DFT results

## TiVCrN3 (P3m1), on the lattice of TiVMoN3
DFT (PBE) results
mean distance to the nearest neighbour: 2.100 Å
mean distance from the Cr site to its 6 nearest neighbours: 2.105 Å

## NbTiSr2O6 (P4/mmm), uniaxially strained by +2.4% along [110], zero transverse strain
DFT (PBEsol) results
density of states within about 0.2 eV of the Fermi level: 0.198 states/eV per atom
energy relative to the unstrained cell: 6.418 meV/atom
uniaxial stress, positive in tension: 7.144 GPa

## Nb (columbium)
DFT (PBEsol) results
density of states within about 0.2 eV of the Fermi level: 1.523 states/eV per atom
mean Fermi velocity: 5.628 10⁵ m/s

## Co2RhRu (P3m1), -1.5% biaxial strain parallel to (0001)
PW91 results
magnetic moment: 0.7 μB/atom

## LaCa3Ge8 (P-4m2), (100) biaxial strain, ε∥ = +1%, ε⊥ = 0
DFT (r2SCAN) results
mean distance to the nearest neighbour: 2.690 Å
shortest distance from Ca to its first shell of neighbours: 3.184 Å
longest distance from Ca to its first shell of neighbours: 3.450 Å

## NaNbV2O8 (Pmmn)
PBE+U results
volume: 13 Å³/atom

## SrPbZr2O6 (Pmm2)
DFT-LDA results
remark: doubtful
hole mass (harmonic mean over directions): 2.177 m_e

## Al10CoMo (R-3), +1.6% biaxial strain parallel to (0001)
DFT (PBEsol) results
lattice constant a: 4.959 Å
lattice constant c: 25.60 Å
density: 3.881 g/cm³
mean distance to the nearest neighbour: 2.654 Å
shortest distance from Mo to its first shell of neighbours: 2.705 Å
longest distance from Mo to its first shell of neighbours: 2.863 Å

## CdB2ZrO6 (R-3), +2% biaxial strain parallel to (0001)
DFT (PBEsol) results
hole mass (harmonic mean over directions): 1.181 m_e
energy relative to the unstrained cell: 6.910 meV/atom
mean in-plane stress, positive in tension: 5.156 GPa

## SiC (R-3m), +1.6% uniaxial strain along [11-20]
SevenNet-l3i5 (machine-learned potential) results
volume: 11 Å³/atom
observed: unstrained SiC (R3m): volume = 10.33 Å³/atom (diffraction)

## Al2HgS4 (Fd-3m)
PBE0@PBE results
computed smallest direct gap: 2.962 eV

## TaVO5 (I4mm), at 2 GPa
DFT (PBEsol) results
change in volume: -1.393 %

## CoAgAl2 (P4/mmm), no spin
DFT (r2SCAN) results
volume: 14 Å³/atom

## zincblende indium monobismuthide, -2.4% biaxial strain parallel to (110)
optB88-vdW results
volume: 40 Å³/atom
observed: unstrained InBi (P4/nmm): volume = 29.88 Å³/atom (diffraction)

## AlGaO3 (R32)
DFT (PBEsol) results
electron effective mass: 0.31 m_e

## MgLi (P-6m2), +1.5% biaxial strain parallel to (10-10)
DFT (r2SCAN) results
density of states within about 0.2 eV of the Fermi level: 0.429 states/eV per atom
mean Fermi velocity: 8.792 10⁵ m/s
energy relative to the unstrained cell: 0.388 meV/atom
mean in-plane stress, positive in tension: 0.333 GPa